Calculated properties

Compound, Symmetry, Method, Remark, Result, experimental value
langasite-type La3Zn3Ge2SbO14, -, r²SCAN, -, average volume per atom 13.7 A^3/atom, La3Zn3Ge2SbO14 (C2): volume 13.53 Å³/atom (diffraction)
rhombohedral KSbS2, "R-3, #148", HSE06, -, total magnetic moment per atom 0.00 μ_B/atom, -
orthorhombic BaIrSi, "Cmce, #64", PBEsol, -, mass density 7.73 g/cc; energy above the lowest-energy combination of other phases 51 meV per atom; DOS at E_F 0.42 per eV per atom, -
monoclinic Ag2BeSiSe2S2, "Pc, #7", r²SCAN+rVV10, -, calculated energy gap 2.37 eV, -
cubic Ba3PbSe4(110), "Pm-3m, #221", r²SCAN+rVV10, -, surface energy 0.54 J m-2, -
tetragonal NaBaPdAlS4, "I-4, #82", HSE06, -, total magnetic moment per atom 0.00 μ_B/atom, -
hexagonal Be3TaN3(0001), "P63/mmc, #194", r²SCAN, -, surface energy 1.62 J m-2, -
tetragonal LiCu5As2Se8(102), "P-4, #81", RPBE, "on the LiCu2AsSe4 side of (102), next to As, Li and Se", DFT-RPBE O2 dissociation barrier starting from the gas-phase molecule 0.82 eV, -